cubic BiSnAu(110) surface (space group F-43m), 12.1 Å thick
functional: HSE
remark: doubtful
density of states within about 0.2 eV of the Fermi level: 0.345 states/eV per atom

orthorhombic Ga2RuFeIn2 (space group Amm2)
functional: GGA-PBEsol
remark: doubtful: the cell and its end members may not have kept one structure
energy of mixing from InRuGa and InFeGa in the Cmcm structure: 34.30 meV/atom

monoclinic Sn4In4Cd (space group Cm)
functional: GGA-PBEsol
remark: doubtful
lattice constant a: 13.65 Å

Y2Pt2In3 (space group C2/m), (110) surface, 11.9 Å film
functional: r²SCAN
surface energy: 1.25 J/m2

tetragonal CsClF (space group I4/mmm)
functional: GGA-PBEsol
formation energy: -1.89 eV/atom

monoclinic Zn3Mg2SSe4(010) surface (space group Cm), 4.0 Å thick
functional: PET-OMat-S (machine-learned potential)
surface energy: 0.30 J/m2

LaNi2O4 (space group C2/c)
functional: r²SCAN+rVV10
largest spin moment on one atom: 0.496 μB

triclinic Ni7Co4Fe(001) surface (space group P-1), 12.0 Å thick
functional: GGA-PBEsol
work function: 5.17 eV

hexagonal perovskite Ta4Ba5O15
functional: HSE
calculated widest gap near the Fermi level: 4.544 eV
calculated gap between filled and empty levels: 4.544 eV
measured: band gap = 3.98 eV (powder, UV-vis diffuse reflectance)

rhombohedral calcium zirconate (CaZrO3) (space group R3c), (11-20) slab, 11.3 Å thick
functional: rigid-ion Morse (force field)
surface energy: 1.92 J/m2

Ca6GeO8 (space group Fm-3m), neutral Ge interstitial, 30-atom cell
functional: r²SCAN+D3(BJ)
net spin moment of the cell: 0.000 μB
largest spin moment on one atom: 0.000 μB

trigonal SnLiRbCl6 (space group P312)
functional: SCAN
remark: doubtful: it includes the strain energy of another functional's geometry
formation energy: -1.62 eV/atom

trigonal Al3Cu2(11-20) surface (space group P-3m1), 4.1 Å thick
functional: EAM (force field)
surface energy: 1.09 J/m2

CaIn2S4 (space group I422)
functional: PET-MAD-S 1.6+D3(BJ) (machine-learned potential)
bulk modulus: 39 GPa

tetragonal Ni5Pt2Fe2Mn (space group P4mm), Ga incorporated on the Ni sublattice (site 5 of 5), with 20% gallium
functional: GGA-PBEsol
density of states within about 0.4 eV of the Fermi level: 1.066 states/eV per atom
spin polarisation near the Fermi level: -34.13 %
net spin moment of the cell: 10.68 μB
largest spin moment on one atom: 2.753 μB

monoclinic strontium zirconate (SrZrO3) (space group C2/m), neutral Zr vacancy, 40 atoms per supercell
functional: HSE
calculated widest gap near the Fermi level: 2.767 eV
calculated gap between filled and empty levels: 0.698 eV
net spin moment of the cell: 4 μB
largest spin moment on one atom: 0.920 μB

Ca2AgN (space group Cmcm), (001) surface, 9.8 Å film
functional: SG4
remark: doubtful: it includes the strain energy of another functional's geometry
surface energy: 0.66 J/m2

trigonal InBi2Sb3Te9 (space group P3m1), Cd incorporated on the Bi sublattice (site 1 of 2), 1-in-6 replacement
functional: HSE06+D3(BJ)
remark: doubtful: it includes the strain energy of another functional's geometry
substitution energy: 0.16 eV

TiPtSi2 (space group Pmn21), (100) surface, 8.0 Å film
functional: r²SCAN
density of states within about 0.2 eV of the Fermi level: 0.432 states/eV per atom

rhombohedral Al7P6As (space group R3m), neutral P vacancy (site 5 of 6), 56 atoms per supercell
functional: HSE
calculated gap between filled and empty levels: 0.000 eV

orthorhombic SnZrS4 (space group Pmc21)
functional: r²SCAN+D3(BJ)
electron effective mass: 0.53 m_e

NiPtBi2O8 (space group P2/m)
functional: LDA+U
density of states within about 0.4 eV of the Fermi level: 0.255 states/eV per atom
spin polarisation near the Fermi level: -6.20 %
largest spin moment on one atom: 1.739 μB

monoclinic Zr12Si4O31F (space group Cm)
functional: optB88-vdW
remark: doubtful: the moment doesn't fit the electron count, so bands are partly filled on this k-mesh
calculated widest gap near the Fermi level: 3.751 eV
calculated gap between filled and empty levels: 0.000 eV

hexagonal Nb3TaC2N2(11-20) surface (space group P-6m2), 6.0 Å thick
functional: mBEEF
remark: doubtful: it includes the strain energy of another functional's geometry
surface energy: 2.75 J/m2

tetragonal SnBeSb2(110) surface (space group I-42d), 19.2 Å thick
functional: HSE
calculated band gap: 0.45 eV

trigonal Y2CN2O2(11-20) surface (space group P-3m1), 5.5 Å thick
functional: HSE12
calculated smallest direct gap: 4.054 eV

Co2YBGe, (100)-oriented film, approximately 7 Å thick, indexed in the unit cell of the ordered structure
functional: r²SCAN
work function: 3.77 eV

monoclinic Cd5ZnSe3Te2S (space group Pm)
functional: Stillinger-Weber (force field)
volume: 28.3 Å³/atom

In3PAs2 (space group Imm2), (100) surface, 8.5 Å film
functional: r²SCAN
calculated band gap: 1.31 eV
measured: bulk In3PAs2 (alloy, F-43m): band gap = 0.7 eV (0 K, transmission edge and photoluminescence)

hexagonal Mg2Ba2Sb2O (space group P63/mmc), neutral Ba vacancy (3-fold site), 42 atoms per supercell
functional: vdW-DF2
remark: doubtful: the moment doesn't fit the electron count, so bands are partly filled on this k-mesh
net spin moment of the cell: 0.869 μB
largest spin moment on one atom: 0.081 μB

Ta5Co (space group C2/m), (100) surface, 9.6 Å film
functional: HSE
remark: doubtful: it includes the strain energy of another functional's geometry
surface energy: 2.34 J/m2

tetragonal Au2Ho(001) surface (space group I4/mmm), 4.5 Å thick
functional: HSE
spin polarisation near the Fermi level: 13.44 %
largest spin moment on one atom: 4.075 μB